Simulation summary

Task: estimate the DFT (PBE) result for VSbO5 (Amm2, No. 38) (+4.5% shear, axes [001] and [010]).
Answer: energy relative to the unstrained cell -0.139 meV/atom and shear stress 0.252 GPa

Q: What does GW (G₀W₀@PBE) give for hexagonal cadmium sulfide?
A: The calculated band gap is 2.04 eV.
Experimentally, it has a band gap of 2.42 eV.

Task: estimate the PET-OMAD-S (machine-learned potential) result for Cu2AlGaS4 (I-4, No. 82) ((001) biaxial strain, ε = -2%).
Answer: energy relative to the unstrained cell 4.159 meV/atom and mean in-plane stress, positive in tension -1.858 GPa

Q: What does PET-OMat-S (machine-learned potential) give for LaRu3Pb2 (P6/mmm, No. 191)?
A: The bulk modulus is 120 GPa.

Task: estimate the rigid-ion Morse (force field) result for Ba2ZrSnO6 (P4/mmm).
Answer: volume 14.4 Å³ per atom

Q: What does RPBE give for HfNbN2 (P-6m2)?
A: The volume is 11.5 Å³ per atom.

Q: What does PBE+D3(BJ) give for Bi2Sc2Se3Te3 (Cm, No. 8)?
A: The volume is 28.5 Å³ per atom.

Task: estimate the optB86b-vdW result for La2Au4AgSn (R-3m).
Answer: density of states within about 0.2 eV of the Fermi level 0.398 states/eV per atom

Task: estimate the DFT (PBE) result for SiGe (Pmma, No. 51) ((010) biaxial strain, ε = -3%).
Answer: energy relative to the unstrained cell 22.29 meV/atom and mean in-plane stress, positive in tension -5.559 GPa

Task: estimate the DFT (PBE) result for Ba2VRuO6 (P4/mmm, No. 123) (+1.2% shear, axes [100] and [001]).
Answer: mean distance to the nearest neighbour 2.130 Å, shortest distance from O to its first shell of neighbours 1.873 Å and longest distance from O to its first shell of neighbours 2.064 Å

Task: estimate the DFT (r2SCAN) result for W6C5 (C2/m, No. 12).
Answer: volume 11.0 Å³ per atom

Task: estimate the GFN1-xTB (tight binding) result for GeSi2N4 (P21/m) (-3.6% biaxial strain in the (001) plane).
Answer: calculated band gap 3.81 eV

Task: estimate the DFT (PBEsol) result for HfTiV2O8 (Pm) (+0.8% biaxial strain in the (010) plane).
Answer: net magnetic moment 0.17 μB per atom

Task: estimate the rSCAN result for Fe3Co3Ga2C (P4mm).
Answer: net magnetic moment 1.17 μB per atom

Task: estimate the DFT (PBE) result for CuH2AsO4 (Pna21) (-0.5% uniaxial strain along [010]) (remark: doubtful: the gap is so narrow that the bands may be inverted).
Answer: hole mass (harmonic mean over directions) 4.146 m_e

Task: estimate the DFT (PBE) result for MnFePd (P3m1, No. 156) (remark: not the ground state).
Answer: volume 14.1 Å³ per atom